Simulation summary

1. rhombohedral Y<sub>4</sub>Sb<sub>3</sub> (space group #166): LDA volume 28.4 Å³ per atom [expt.: Y4Sb3 (I-43d): volume = 26.47 Å³/atom (diffraction)]